Computed values

When Zr4PdZn (P4/mmm) is calculated with DFT-HSE06, the V/N is 20.2 Å3/atom.
When AuAlS2 (R-3m) is calculated with DFT-PBEsol, the conduction-band effective mass is 0.30 m_0.
We ran DFT-HSE06 on Ca2Rh3Ni (R-3m) (+2% uniaxial strain along [1-100]) and found that its computed Eg is 0.00 eV.
When TaCu2Al (P4/mmm) (on the lattice of TaCo2Al) is calculated with DFT-r2SCAN, the ⟨dNN⟩ is 2.494 Å and the ⟨dNN⟩ (Cu site, 13-fold coordination) is 2.649 Å.
We ran DFT-PBEsol on SnGe2SiO8 (Immm) and found that its static k value is 27.0.
When LaIrAs (I41md) (+2% biaxial strain in the (100) plane) is calculated with DFT-PBEsol, the V/N is 21.9 Å3/atom.
When MnGa2 (P6/mmm) is calculated with WC, the electronic density of states near the Fermi level (within about 0.4 eV) is 0.636 states/eV per atom and the highest spin magnetic moment among all atomic sites is 3.507 μ_B.
When MgZn3Se2Te2 (C2) is calculated with DFT-r2SCAN, the mean electronic dielectric constant ε∞ is 6.461 and the zero-frequency electronic refractive index (directional average) is 2.542.
When W3Zn2CdGa6 (Fmmm) is calculated with PET-OMAD-S (machine-learned potential), the lowest zone-center optical phonon frequency (negative if imaginary) is 33.76 cm-1.
When PtAgCu2 (P4mm) is calculated with EAM (force field) (remark: doubtful: it relaxed to a cell whose proportions differ from the given one's by over 8%), the GH is 42.62 GPa, the polycrystalline Young's modulus (Hill) is 115.5 GPa, the second-order elastic constant C11 is 212.4 GPa, the second-order elastic constant C12 is 86.21 GPa, the second-order elastic constant C13 is 115.3 GPa and the second-order elastic constant C33 is 149.2 GPa.
We ran B3LYP on Cd3Zn3S2Se4 (P3m1) and found that its computed smallest valence-to-conduction band gap at the same k-point is 1.913 eV.
When Pb2MgSnSe4 (P2/m) (+2.25% uniaxial strain along [010], other dimensions held) is calculated with DFT-HSE06, the computed Eg is 0.29 eV.
When N (Immm) (at 3 GPa) is calculated with PBE0, the computed smallest valence-to-conduction band gap at the same k-point is 9.876 eV. In the lab, N2 (Pa-3) shows an optical gap of 8.5 eV (film, 6 K, VUV absorption).
We ran rVV10 on ZrWS4 (Cm) and found that its V/N is 20.4 Å3/atom.
We ran DFT-HSE06 on LaPt3Ga4 (P4/mmm) and found that its V/N is 19.0 Å3/atom.
We ran mTASK on KBa2SbO (P4/mmm) and found that its reciprocal of the direction-averaged inverse hole effective mass is 0.343 m_0.
When TlGaSSe (C2/m) (-3% uniaxial strain along [100]) is calculated with r²SCAN+rVV10, the lowest zone-center optical phonon frequency (negative if imaginary) is 30.99 cm-1.
We ran DFT (LDA) on MgHg2ZnTe4 (P-4m2) and found that its second-order elastic constant C33 is 58.61 GPa, its second-order elastic constant C44 is 20.84 GPa, its VRH Poisson's ratio is 0.348, its polycrystalline longitudinal elastic wave velocity vl is 3.190 km s⁻¹, its shear sound speed (polycrystalline) is 1.540 km s⁻¹ and its Debye temperature (elastic) is 163.5 K.
When HfZrVN3 (P-6m2) is calculated with PBEsol+DMFT, the long-time d-shell moment in the paramagnet (maximum over sites) is 0.399 μ_B, the largest instantaneous d-shell magnetic moment is 1.762 μ_B and the quasiparticle mass enhancement is 1.215.
When TiMoGe2Si2 (C2) is calculated with DFT-HSE06, the enthalpy of formation is -0.37 eV per atom.
We ran SevenNet-0 (machine-learned potential) on Ga2Si2S3O3 (P1) (remark: without LO-TO splitting) and found that its highest Γ-point phonon frequency is 886 cm-1.
We ran DFT-HSE06 on TiCuZn (P63/mmc) and found that its electronic density of states near the Fermi level (within about 0.2 eV) is 0.468 states/eV per atom.
We ran PBEsol+DMFT on CrGa4 (Im-3m) and found that its long-time d-shell moment in the paramagnet (maximum over sites) is 0.095 μ_B, its largest instantaneous d-shell magnetic moment is 1.929 μ_B and its quasiparticle mass enhancement is 1.191.
We ran DFT-r2SCAN on CaCuGaAl2 (I4mm) and found that its enthalpy of formation is -0.43 eV per atom.